{"formula": "AlCa₂LiAs₂Se", "sg": "P2/m", "xc": "r²SCAN", "volume [Å³/atom]": 23}
{"formula": "Co₂GeAs₅", "sg": "P1", "case": "spin-unpolarized", "xc": "r²SCAN", "volume [Å³/atom]": 17}
{"formula": "Ag₆Cu₄₄KCs₂", "sg": "P3̄m1", "xc": "r²SCAN", "volume [Å³/atom]": 17}
{"formula": "Pb2YSbO6", "sg": "C2", "xc": "r²SCAN", "volume [Å³/atom]": 14, "experimental value": "Pb2YSbO6 (C2/c): volume = 14.33 Å³/atom (300 K, diffraction)"}
{"formula": "Ta₂Ti₂₂O₄₉", "sg": "Pmm2", "xc": "r2SCAN+U", "volume [Å³/atom]": 11}
{"formula": "Hf₃Th₂GaN₃", "sg": "Cmcm", "xc": "r²SCAN", "volume [Å³/atom]": 17}
{"formula": "Rh₄ZrSc₃SbTe₃", "sg": "P4̄3m", "xc": "r²SCAN", "volume [Å³/atom]": 21}
{"formula": "Hf₂SiSe₂", "sg": "R3̄m", "xc": "r²SCAN", "volume [Å³/atom]": 23}
{"formula": "La7Cu6RhO21", "sg": "P-1", "xc": "r²SCAN", "volume [Å³/atom]": 12}
{"formula": "LuCs₃H₆", "sg": "P1̄", "xc": "HSE", "volume [Å³/atom]": 24}
{"formula": "ZrMgN₂", "sg": "R3̄m", "xc": "r²SCAN", "volume [Å³/atom]": 11}
{"formula": "WTa₂Ga₉Ca₈CsSi₆O₄₂", "sg": "C2", "xc": "r2SCANh", "volume [Å³/atom]": 13}
{"formula": "Ga₁₈La₆Ca₅O₆SeS₃₆", "sg": "P1", "xc": "HSE", "volume [Å³/atom]": 22}
{"formula": "SnMg₇Ag₁₆Ge₈Se₃₂", "sg": "P4̄", "xc": "HSEsol", "volume [Å³/atom]": 25}
{"formula": "BeMg₁₅Si₁₆As₃₂", "sg": "P4̄", "xc": "r2SCANh", "volume [Å³/atom]": 23}
{"formula": "corundum-type titanium(III) oxide", "sg": "R3̄c", "xc": "r²SCAN", "volume [Å³/atom]": 10, "experimental value": "volume = 10.53 Å³/atom (diffraction)"}
{"formula": "Sn₃Na₄GeP₄", "sg": "P3m1", "xc": "r2SCAN+rVV10", "volume [Å³/atom]": 24}
{"formula": "SiO2", "sg": "C2/m", "xc": "BEEF-vdW", "volume [Å³/atom]": 17, "experimental value": "volume = 19.52 Å³/atom (340 K, diffraction)"}
{"formula": "Ta₂HfC", "sg": "R3̄m", "xc": "r²SCAN", "volume [Å³/atom]": 16}
{"formula": "Ca₇N₁₀", "sg": "C2/m", "xc": "r²SCAN", "volume [Å³/atom]": 15}
{"formula": "AlNi₄Fe₃", "sg": "I4/mmm", "xc": "r²SCAN", "volume [Å³/atom]": 11}
{"formula": "AlF3", "sg": "P21/m", "xc": "r²SCAN", "volume [Å³/atom]": 13, "experimental value": "AlF3 (R-3c): volume = 10.92 Å³/atom (diffraction)"}
{"formula": "MoRhYO₆", "sg": "P2₁/c", "xc": "r²SCAN", "volume [Å³/atom]": 12}
{"formula": "SrCaCdF6", "sg": "Imm2", "xc": "r²SCAN", "volume [Å³/atom]": 14}